Calculated properties

Compound; Space group; Case; Functional; Remark; Result; expt.
Ba2SrTi3O9; Pm; +1.2% biaxial strain in the (001) plane; r2SCAN+rVV10; doubtful; hole eff. mass (directional harmonic avg.) 1.228 m₀; -
KScRu₂O₆ (potassium scandium ruthenium oxide); No. 38; -; r2SCAN; doubtful: it includes the strain energy of another functional's geometry; E_form -1.75 eV/atom; -
MnFe2Ni3; P2/m; -0.75% biaxial strain in the (001) plane; AM05; -; theoretical energy band gap 0.00 eV; -
KF; Fm-3m; -; LDA; -; cell volume per atom 17.1 Å^3/atom; volume 19.11 Å³/atom (diffraction)
B1 HfN; -; -; optB88-vdW; -; "DOS near EF (about ±0.2 eV) 0.310 states/eV per atom; Fermi-surface average of vF 10.70 10⁵ m/s"; -
BiGaSe2Te; Cm; -; r2SCAN; -; theoretical energy band gap 0.51 eV; -
Cs₃BiSbI₉; No. 156; in the Cs₃BiSbBr₉ lattice; HSE06@PBE; -; theoretical energy band gap 1.82 eV; -
ZrSnS₃Se; No. 156; +1.5% [1-100] uniaxial strain, lateral dimensions fixed; vdW-DF; -; hole eff. mass (directional harmonic avg.) 0.320 m₀; -
BiInO₃ (bismuth indium oxide); No. 12; -; PBEsol; -; "mass density 8.341 g/cc; mean distance to the closest neighbouring atom 2.170 Å; a-axis length 13.39 Å; b-axis lattice constant 3.388 Å; unit-cell edge length c 7.071 Å; β (conventional cell) 112.6 degrees"; -
YAlN2; R-3m; on the lattice of YScN2; PBE; -; hole eff. mass (directional harmonic avg.) 0.397 m₀; -
ThRh2Si2; I4/mmm; -; r2SCAN; -; cell volume per atom 17.0 Å^3/atom; -
GeBi₃SbTe₇; No. 156; -2.25% biaxial strain parallel to (0001); rVV10; -; cell volume per atom 33.6 Å^3/atom; -
SiGe; No. 166; +1% (0001) biaxial strain, out-of-plane dimension fixed; PET-MAD-S 1.6 (machine-learned potential); -; "energy difference ΔE with respect to the unstrained lattice 2.557 meV atom⁻¹; mean in-plane stress σ∥ (positive = tensile) 1.872 GPa"; -
SrMg₂CdH₈ (strontium magnesium cadmium hydride); No. 164; -; PET-OMat-S (machine-learned potential); without LO-TO splitting; top zone-centre optical mode 1366 cm-1; -
Hf₂N₂S; No. 71; -; r2SCAN; doubtful: it includes the strain energy of another functional's geometry; energy difference ΔE with respect to the P63/mmc phase 43.48 meV atom⁻¹; -
ScAlO₃ (scandium aluminum oxide); No. 148; R3 ordering, 64% unlike pairs; PBE; -; E_form -3.22 eV/atom; -
PbAl₂TiO₆ (lead aluminum titanium oxide); No. 44; -; PBE; -; E_form -2.44 eV/atom; -
In2GeSiO7; Cm; -; HSEsol; -; theoretical lowest direct bandgap 4.294 eV; -
TiZnGa2; P4/mmm; +1% uniaxial strain along [001]; PET-OMat-S (machine-learned potential); -; "energy difference ΔE with respect to the unstrained lattice 0.725 meV atom⁻¹; uniaxial tensile stress (negative in compression) 1.516 GPa"; -
ZrTaTi₂Ge₂Si₆; No. 5; -; PET-OMat-S (machine-learned potential); -; B0 135 GPa; -
ScInO₃ (scandium indium oxide); No. 161; -; PW91; -; B0 160 GPa; -
SrMgAgN; F-43m; -; PBEsol; -; "mass density 5.231 g/cc; mean distance to the closest neighbouring atom 2.889 Å; a-axis length 6.671 Å; ⟨d⟩ from the Sr site to its 8 NNs 2.889 Å"; -
LaYGa₂O₆ (lanthanum yttrium gallium oxide); No. 155; +1% axial strain in the [0001] direction; PBEsol; -; "a-axis length 5.466 Å; unit-cell edge length c 13.22 Å; mass density 6.746 g/cc; mean distance to the closest neighbouring atom 2.036 Å; smallest first-neighbour distance of lanthanum 2.353 Å; maximum first-shell bond length around lanthanum 2.353 Å"; -
CrI2; P21; +4.5% biaxial strain in the (010) plane, other dimensions held; vdW-DF-C09; -; magnetic moment per atom 0.00 μB/atom; -
Fe2Co2PdNi3; Pmm2; -; MACE-MPA-0 (machine-learned potential); -; cell volume per atom 11.9 Å^3/atom; -
intermetallic EuMg₂Bi₂; No. 164; +2.4% biaxial strain parallel to (0001); PBEsol; -; "a-axis length 4.880 Å; unit-cell edge length c 7.500 Å; mass density 6.640 g/cc; mean distance to the closest neighbouring atom 3.039 Å; smallest first-neighbour distance of bismuth 2.962 Å; maximum first-shell bond length around bismuth 3.346 Å"; unstrained EuMg2Bi2 (P-3m1): a = 4.772, c = 7.837 Å (173 K, diffraction)
Cs₂PtC₂ (cesium platinum carbide); No. 164; +1.5% axial strain in the [0001] direction; PBEsol; -; theoretical lowest direct bandgap 1.351 eV; -
CuSe (copper selenide); No. 216; -; LDA; -; "DOS near EF (about ±0.2 eV) 0.731 states/eV per atom; Fermi-surface average of vF 5.759 10⁵ m/s; energy difference ΔE with respect to the P63/mmc phase -14.05 meV atom⁻¹"; -
Ge2SSe3; C2; -1.6% uniaxial strain along [001]; PBE; -; cell volume per atom 28.3 Å^3/atom; -
NiSi (nickel silicide); No. 216; 12 GPa; PBE; -; "DOS near EF (about ±0.2 eV) 0.438 states/eV per atom; Fermi-surface average of vF 9.028 10⁵ m/s"; -
hcp Cu; P63/mmc; at 9 GPa; GFN1-xTB (tight binding); -; lowest zone-center optical phonon frequency (negative if imaginary) 84.03 cm-1; -
NbMoSe₃Te; -; two-dimensional (2D) nanosheet; PBEsol; doubtful; WF 5.49 eV; -